Simulation summary

When hexagonal TiBiS2 in #187 (fixed TiBiSe2 cell) is calculated with rSCAN, the net magnetic moment is 0.2 μB per atom.

When rhombohedral Mg2CdTeO6 in #146 is calculated with r²SCAN, the formation energy is -2.0 eV per atom.

When tetragonal AgCuAsO4 in #82 (+4.5% shear deformation between [100] and [001]) is calculated with r²SCAN, the lowest optical phonon at the zone centre (negative if imaginary) is 77.37 cm⁻¹.

When orthorhombic PbV2O6 in #21 is calculated with HSE, the formation energy is -2.2 eV per atom. Measurements on PbV2O6 (Pnma) find a formation enthalpy of -1842 kJ/mol (room-temperature solution calorimetry).